Simulation summary

Q: What does r2SCAN+D3(BJ) give for SrHI [P4/nmm]?
A: The atomic volume is 26 A^3/atom.
When it is measured, the volume is 26.91 Å³/atom (diffraction).

Task: estimate the HSE06 result for Fe6MnCo2 [No. 148] (remark: doubtful).
Answer: atomic volume 13 A^3/atom